{"compound": "TiNi2Ga", "space_group": "P4/mmm", "method": "HSE", "remark": "doubtful: it includes the strain energy of another functional's geometry", "enthalpy of formation [eV/atom]": -0.44, "observed": "TiNi2Ga (Fm-3m): formation enthalpy = -170 kJ/mol (298 K, direct reaction calorimetry)"}
{"compound": "Ga3Sb3Te4Se2", "space_group": "P-1", "method": "HSE", "enthalpy of formation [eV/atom]": -0.16}
{"compound": "MnNi7", "space_group": "Fm-3m", "method": "TM", "remark": "doubtful: it includes the strain energy of another functional's geometry", "enthalpy of formation [eV/atom]": -0.06}
{"compound": "Sr3Lu4O9", "space_group": "R32", "method": "r²SCAN", "enthalpy of formation [eV/atom]": -3.49}
{"compound": "BaHfSb2", "space_group": "R-3m", "method": "HSE", "remark": "doubtful: it includes the strain energy of another functional's geometry", "enthalpy of formation [eV/atom]": -0.89}
{"compound": "W3MoC4", "space_group": "Cmm2", "method": "r²SCAN", "enthalpy of formation [eV/atom]": -0.23}
{"compound": "KHF2", "space_group": "R-3m", "method": "SCAN+rVV10", "enthalpy of formation [eV/atom]": -2.43, "observed": "KHF2 (I4/mcm): formation enthalpy = -2.404 eV/atom (298.15 K)"}
{"compound": "In6NP5", "space_group": "Pmm2", "method": "PET-OMat-S (machine-learned potential)", "enthalpy of formation [eV/atom]": -0.13}